Pd₃Rb₂Te₄ in Fddd, +3% uniaxial deformation along [100] by GGA-PBE → volume per atom 33.5 A^3/atom
Al₆P₄SbAs in Cm by r2SCAN meta-GGA → volume per atom 22.2 A^3/atom
tungsten disilicide in P6/mmm by r2SCAN meta-GGA → volume per atom 13.8 A^3/atom [lab value: WSi2 (I4/mmm): volume = 13.48 Å³/atom (diffraction)]
Al2AsSb in P-4m2, +1% biaxial strain in the (001) plane by SevenNet-l3i5 (machine-learned potential) → volume per atom 27.5 A^3/atom
InGa5As6 in P3m1 by MACE-MPA-0+D3(BJ) (machine-learned potential) → volume per atom 23.9 A^3/atom
NiCoLa₂ in R3m, P = 2 GPa by GGA-PBE → volume per atom 24.6 A^3/atom
GaIn₂As₃ in P3m1 by PBE+D4 → volume per atom 26.8 A^3/atom
ordered Sn₀.₅Si₀.₅O₂ in Pmmm, P = 5 GPa by GGA-PBE → volume per atom 10.2 A^3/atom
CuScSe2 in I41/amd by GGA-PBE → volume per atom 19.9 A^3/atom
Nb2W3C2N3 in P-6m2, +2% biaxial strain in the (0001) plane by GGA-PBE → volume per atom 11.1 A^3/atom
2H-gallium phosphide, +2% biaxial strain parallel to (101̄0) by GFN1-xTB (tight binding) → volume per atom 23.2 A^3/atom [lab value: unstrained GaP (F-43m): volume = 20.24 Å³/atom (diffraction)]
In₆P₅As in Pm, +3% biaxial strain parallel to (001) by PET-OMAD-S (machine-learned potential) → volume per atom 27.0 A^3/atom